First-principles data

Task: estimate the r2SCAN+D3(BJ)-ATM result for tetragonal Ca₂ClFAt₂ (P4̄m2, #115).
Answer: calculated band gap 3.81 eV

Task: estimate the PBEsol+SOC result for cubic MnVNb₂ (Fm3̄m, #225).
Answer: calculated band gap 0.00 eV

Task: estimate the GGA-PBEsol result for TaMoCo6 (P-6m2).
Answer: calculated band gap 0.00 eV

Q: What does LDA give for tetragonal Nb₂S (P4/nmm, #129) (+3% uniaxial strain along [110])?
A: The calculated band gap is 0.00 eV.

Task: estimate the HSE result for tetragonal K₂TeBr₄I₂ (I4/m, #87) (-3% biaxial strain in the (001) plane).
Answer: calculated band gap 2.40 eV

Task: estimate the HSE result for alpha-cristobalite SiO2 (P41212) (+0.5% biaxial strain in the (001) plane).
Answer: calculated band gap 7.38 eV
When unstrained SiO2 (phase not stated) is measured, the band gap is 9.0 eV (300 K).

Q: What does HSE give for AlB2As2Sb (Imm2) (on the lattice of GaB2As2Sb)?
A: The calculated band gap is 0.00 eV.

Q: What does HSEsol+SOC give for tetragonal ZnIr₂Hf (P4/mmm, #123)?
A: The calculated band gap is 0.00 eV.

Task: estimate the HISS result for tetragonal SnZnHfSc (P4mm, #99).
Answer: calculated band gap 0.00 eV

Task: estimate the optB88-vdW result for orthorhombic BiLi₂K (Pmmn, #59).
Answer: calculated band gap 0.36 eV

Task: estimate the HSE result for rocksaline MoMgN₂ (+2% uniaxial strain along [0001], other dimensions held).
Answer: calculated band gap 1.38 eV

Q: What does MS-PBEl give for hexagonal AuScGe (P6₃mc, #186) (+1% uniaxial strain along [11-20], other dimensions held)?
A: The calculated band gap is 0.00 eV.

Task: estimate the HSE result for tetragonal Ag₂CaGe₂ (I4/mmm, #139) (+2% uniaxial strain along [110], other dimensions held).
Answer: calculated band gap 0.00 eV

Task: estimate the HSE result for trigonal B₃PSb₂ (P3m1, #156).
Answer: calculated band gap 1.04 eV

Task: estimate the r²SCAN result for orthorhombic BiAgSBr₂ (Cmcm, #63).
Answer: calculated band gap 0.74 eV

Task: estimate the r2SCAN+rVV10 result for orthorhombic FeB (Cmcm, #63) (+2.25% shear strain between [100] and [001]).
Answer: calculated band gap 0.00 eV
In experiments on unstrained FeB (Pnma), the band gap is 0 eV (a metal, no gap).

Q: What does BLYP give for CuGaSn (Fmmm)?
A: The calculated band gap is 0.00 eV.

Q: What does HSE give for tetragonal ordered Sr₀.₅Ca₀.₅MoO₄ (I4̄, #82)?
A: The calculated band gap is 5.06 eV.

Task: estimate the r2SCAN0 result for tetragonal Ga₃NAs₂ (I4̄m2, #119).
Answer: calculated band gap 1.09 eV

Q: What does DD-RSH-CAM give for triclinic ordered Cs₀.₇₅Rb₀.₂₅HSe (P1, #1)?
A: The calculated band gap is 5.27 eV.

Task: estimate the HSE result for monoclinic InNaAg₂I₄ (P2/m, #10) (on the lattice of K2NaInI4).
Answer: calculated band gap 2.67 eV

Q: What does HISS give for Hf3N4 (R-3m)?
A: The calculated band gap is 2.43 eV.
Measurements on Hf3N4 (I-43d) find a band gap of 1.8 eV (at an unstated temperature, by x-ray absorption and emission).

Task: estimate the DSH result for BaCa3Te4 (P4/mmm) (at 2 GPa).
Answer: calculated band gap 2.53 eV

Q: What does GW (G0W0 from HSE06) give for Ca2Ta2O7 (C2/m)?
A: The calculated band gap is 7.10 eV.